ZrIr4Hg (space group F-43m, cubic), on the lattice of ZrIr4In by r2SCAN -> average DOS within approximately ±0.2 eV of the Fermi level 0.841 states/eV per atom
Sn11VO24 (space group Pmm2, orthorhombic) by PBE -> highest spin magnetic moment among all atomic sites 0.141 μB
C (space group Fd-3m), -1% biaxial strain in the (001) plane by PBEsol (remark: without LO-TO splitting) -> highest phonon wavenumber at q = 0 (without LO–TO splitting) 1331 1/cm [experimental value: unstrained C (diamond, Fd-3m): highest zone-centre phonon = 1333 cm⁻¹ (single crystal, confocal micro-Raman)]
Fe7CoNi6 (space group P4/mmm, tetragonal), +2.4% uniaxial strain along [001] by PBEsol -> average strain perpendicular to the loading direction -0.864 %
Mn2OSe (space group P-4m2, tetragonal), +1% biaxial strain in the (001) plane by PET-OMat-S (machine-learned potential) -> E_strained − E_unstrained 4.745 meV/atom, average of the two in-plane principal stresses (tension taken as positive) 1.340 GPa
Cu3PdN (space group Pm-3m) by PBEsol -> volume 11.2 Å^3/atom
ScInN2 (space group R-3m) by PBEsol -> low-frequency dielectric constant 42.6
AlBN2 (space group P-6m2, hexagonal), at 2 GPa by PBEsol0 -> calculated direct gap Eg,dir 4.052 eV
MgCd2ZnSe4 (space group I-4) by PBE -> volumetric mass density 4.777 g/cm³, average nearest-neighbor distance ⟨dNN⟩ 2.554 Å, lattice parameter a 6.034 Å, c-axis lattice parameter 12.04 Å, average distance from the Se site to its 4 nearest neighbors 2.613 Å
Ge4C (space group C2/m, monoclinic) by AM05 (remark: doubtful: it includes the strain energy of another functional's geometry) -> formation energy per atom 0.39 eV per atom
Al3PAs2 (space group P3m1, trigonal) by PET-MAD-S 1.6 (machine-learned potential) -> Voigt–Reuss–Hill shear modulus 42.04 GPa, polycrystalline Young's modulus (Hill) 105.4 GPa, single-crystal elastic constant C11 135.8 GPa, single-crystal elastic constant C12 43.41 GPa, single-crystal elastic constant C13 34.63 GPa, single-crystal elastic constant C33 145.5 GPa
In3N2Sb (space group P3m1) by PBEsol -> formation energy per atom 0.08 eV per atom
Ga3AsP2O12 (space group C2), +0.8% biaxial strain in the (001) plane by r2SCAN -> longest O–neighbour distance in the first coordination sphere 1.840 Å, strain perpendicular to the (001) plane -0.386 %
CaCu5-type SrCu5, -3% biaxial strain in the (0001) plane by r2SCAN -> volume 15.2 Å^3/atom [experimental value: unstrained SrCu5 (P6/mmm): volume = 16.21 Å³/atom (diffraction)]
V2HfMoO8 (space group Cmmm, orthorhombic) by PBE -> volume 11.1 Å^3/atom
cubic germanium telluride by PBE -> lattice parameter a 6.017 Å, volumetric mass density 6.106 g/cm³, average nearest-neighbor distance ⟨dNN⟩ 3.008 Å [experimental value: a = 6.01 Å (rocksalt), density = 6.14 g/cm³ (halite)]
Co4Al3Si (space group R3, rhombohedral), +1.6% biaxial strain in the (0001) plane by PBEsol -> calculated band gap Eg 0.00 eV
Ti3C2F (space group P-4m2, tetragonal) by PET-OMat-S (machine-learned potential) (remark: without LO-TO splitting) -> highest phonon wavenumber at q = 0 (without LO–TO splitting) 574 1/cm
Nb2ZrTiO8 (space group P-42m, tetragonal) by PBE -> volumetric mass density 5.827 g/cm³, average nearest-neighbor distance ⟨dNN⟩ 1.981 Å, lattice parameter a 5.007 Å, c-axis lattice parameter 5.149 Å, average distance from the Nb site to its 8 nearest neighbors 2.199 Å
BYNO (space group Fm-3m, cubic) by PBE -> calculated band gap Eg 3.02 eV [experimental value: band gap = 3.8 eV (powder, diffuse reflectance)]
TlLi3H8N4 (space group I-4) by PBEsol -> volume 10.3 Å^3/atom
Ge5Si2C3 (space group Cm, monoclinic) by PBEsol -> calculated band gap Eg 0.00 eV
ordered ZnS0.5Se0.5 (space group P3m1, trigonal) by PBE -> single-crystal elastic constant C33 122.3 GPa, single-crystal elastic constant C44 24.51 GPa
Mg2CdCaSe4 (space group Cm, monoclinic), +3% biaxial strain in the (001) plane by PBEsol -> electron effective mass 0.18 m0
chalcopyrite magnesium silicon arsenide by GLLB-SC -> calculated direct gap Eg,dir 2.233 eV [experimental value: band gap = 1.83 eV]
ordered Ga0.5Al0.5P (space group P-4m2, tetragonal), +0.5% biaxial strain in the (001) plane by MACE-MPA-0 (machine-learned potential) -> volume 20.9 Å^3/atom
BaMg2Bi2 (space group P-3m1, trigonal), +3% biaxial strain in the (0001) plane by PBE+D3(BJ) -> volume 34.7 Å^3/atom [experimental value: unstrained BaMg2Bi2 (P-3m1): volume = 33.63 Å³/atom (diffraction)]
ordered Mg0.5Zn0.5 (space group Pm-3m, cubic) by LDA -> calculated band gap Eg 0.00 eV [experimental value: Mg0.5Zn0.5 (oP4 (AuCd type), Pmma): band gap = 0 eV (a metal, no gap)]
Pb3ZrSn2O9 (space group P4mm, tetragonal), on the lattice of Pb3ZrTi2O9 by PBEsol -> average nearest-neighbor distance ⟨dNN⟩ 2.099 Å
Sn3PtS7Se (space group R3m) by PBEsol -> lowest zone-center optical phonon frequency (negative if imaginary) 62.53 1/cm
CdAl2Se2Te2 (space group Ama2, orthorhombic), C2 order with 50% unlike pairs by PW91 (remark: doubtful: it includes the strain energy of another functional's geometry) -> energy per atom referenced to the C2-ordered phase with 67% unlike pairs 45.65 meV/atom
γ-TiCu (space group P4/nmm), at 4 GPa by PBE -> product of resistivity and electron mean free path in the ab plane 9.602 10⁻¹⁶ Ω m², (ρλ)_c 13.92 10⁻¹⁶ Ω m²